δ-WC
functional: r²SCAN+SOC
mean atomic volume: 10 Å³ per atom
observed: volume = 10.38 Å³/atom (diffraction)